Computed values

crystal, symmetry, system, functional, remark, result, lab value
AlCu4Zr, F-43m, -, PBEsol, -, resistivity ρ at 300 K 36.5 uOhm cm, -
Mg2GeSiSb4, I-4, -, DD-r2SCANH, -, calculated band-gap energy 1.11 eV, -
K2LiAs, R3m, -, PBEsol, -, "lowest ω_opt(Γ) (< 0 if imaginary) 101.3 1/cm; directionally averaged lattice thermal conductivity κ_L at 300 K 1.008 W m⁻¹ K⁻¹; κ_lat ⊥ c at 300 K 1.189 W m⁻¹ K⁻¹; c-axis κ_lat at 300 K 0.646 W m⁻¹ K⁻¹; isotopically pure lattice thermal conductivity κ_pure at 300 K, averaged over x, y and z 1.014 W m⁻¹ K⁻¹", -
bcc Na, -, -0.75% biaxial strain in the (111) plane, r2SCAN, -, basal-plane ρ_e-ph at 300 K 3.004 uOhm cm; phonon resistivity ρ_ph parallel to c at T = 300 K 3.092 uOhm cm; total EPC strength λ 0.173; mean free path of electrons at 300 K 46.95 nm, "unstrained Na (Im-3m): resistivity = 4.3 μΩ cm (273 K), electron–phonon coupling constant = 0.16 (recommended thermodynamic lambda)"
Sn2Ag4S2Te3Se, P1, -, PET-OMat-S (machine-learned potential), -, lowest ω_opt(Γ) (< 0 if imaginary) 23.39 1/cm, -
IrZrLiSi, F-43m, -, HSE06, -, ΔE_f -0.98 eV/atom, -
Al3In3N5Sb, Cm, -, r2SCAN-L, -, density of states N(E) averaged over approximately E_F ± 0.4 eV 0.106 states/eV per atom, -
Lu3MgO, Pm-3m, -, HSE06, -, ΔE_f -1.14 eV/atom, -
FeAgSe2, I-42d, on the lattice of AgFeS2, HSE06, -, calculated band-gap energy 1.50 eV, "unstrained FeAgSe2 (chalcopyrite, I-42d): band gap = 0.23 eV"
In5BAs2Sb4, P3m1, -, PBEsol, without LO-TO splitting, highest optical phonon frequency at Γ 584 1/cm, -
CdHg3Te4, R3m, at 1 GPa, HSE06, -, cell volume per atom 34.5 Å³ per atom, -
WSi5C6, P3m1, -, HSE06, -, cell volume per atom 10.7 Å³ per atom, -
RuRhTa, P63/mmc, -, PET-OMat-S (machine-learned potential), without LO-TO splitting, highest optical phonon frequency at Γ 237 1/cm, -
sellaite (MgF2), -, -, PBEsol, without LO-TO splitting, highest optical phonon frequency at Γ 507 1/cm, "highest zone-centre phonon = 511.2 cm⁻¹ (rutile, single crystal, 300 K, Raman spectroscopy)"
Mg6CdS7, R3m, -, HSE06, -, calculated minimum direct band gap 3.402 eV, -
ZnZrHf, P63/mmc, -, r2SCAN, -, ΔE_f -0.10 eV/atom, -
ordered Cs0.5Li0.5H, R3m, -, HSE06, -, ΔE_f -0.04 eV/atom, -
Mg2Si, Fm-3m, -1% biaxial strain in the (111) plane, PBEsol, without LO-TO splitting, highest optical phonon frequency at Γ 295 1/cm, unstrained Mg2Si (Fm-3m): highest zone-centre phonon = 267 cm⁻¹ (at 300 K)
NiCs2Br5, I4mm, -, LDA, -, largest atomic spin magnetic moment 0.601 Bohr magnetons, -
Zn2Cd3MgSe6, P1, -, HSE06, -, calculated band-gap energy 2.07 eV, -
2H-SnS2, P-3m1, "+2.4% uniaxial strain along [11-20], other dimensions held", DD-RSH-CAM, -, calculated minimum direct band gap 2.826 eV, "unstrained SnS2 (CdI2 type, P-3m1): smallest direct gap = 2.88 eV (single crystal, forbidden direct transitions, optical absorption)"
Ag2ScNaCl6, R3, +0.75% biaxial strain in the (0001) plane, LDA, -, E(ε) − E(0) 0.352 meV/atom; average in-plane stress (σ_xx + σ_yy)/2 (tensile > 0) 0.343 GPa, -
V2Ba2O7, C2/m, -, PET-MAD-S 1.6 (machine-learned potential), -, cell volume per atom 18.3 Å³ per atom, -
NaKTl2Br4, Cmmm, -, LDA, doubtful, CBM effective mass 0.28 m_e, -
MgSrSSe, R3m, -, r2SCAN, -, cell volume per atom 23.8 Å³ per atom, -
ordered Mg0.75Zn0.25Se, P4/mmm, -, HSE06@PBE, -, calculated minimum direct band gap 1.541 eV, -
PdMn7, Im-3m, -, HSEsol, -, cell volume per atom 16.3 Å³ per atom, -
KBaSeI, P4/mmm, -, r2SCAN, -, calculated band-gap energy 2.71 eV, -
Ca2BiBr, R-3m, -, PET-MAD-S 1.6 (machine-learned potential), -, cell volume per atom 32.6 Å³ per atom, -
BiBa2Sb2, Immm, -, MACE-MPA-0 (machine-learned potential), -, lowest ω_opt(Γ) (< 0 if imaginary) 43.65 1/cm, -
BaNa4Sb2, R-3m, on the lattice of Na4BaAs2, r2SCAN, -, calculated minimum direct band gap 1.727 eV, -
Ti2Ru3Al, Cmmm, -, r2SCAN, -, ΔE_f -0.85 eV/atom, -